[r2SCAN meta-GGA] L12 TaCo3: average volume per atom = 12 Å³/atom; vs lab value: volume = 12.36 Å³/atom (diffraction)
[HSE06@PBE] MoSSe, sheet: E_vac − E_CBM = 3.4 eV
[PW91] In3V3N8 (P-6), -2.4% biaxial strain in the (0001) plane: computed E_g^dir = 0.780 eV
[DFT (PBE)] Sc2Co3As4 (I4/mmm): cell parameter a = 3.839 Å, c lattice constant = 37.97 Å
[PW91] CoBrCl, two-dimensional crystal, +1% biaxial strain in its plane: E_vac − E_CBM = 6.0 eV
[MACE-MPA-0 (machine-learned potential)] La4PdCoO8 (C2/m): average volume per atom = 15 Å³/atom
[DFT-LDA] AlInSb2 (P-4m2), -0.75% uniaxial strain along [001] (remark: without LO-TO splitting): highest Γ-point phonon frequency = 312 1/cm
[DFT-LDA] Fe3NiC (Pm-3m): Fermi-level density of states = 0.951 states/eV per atom, spin polarization near the Fermi level = -73.31 %, maximum site-projected spin moment = 1.651 μ_B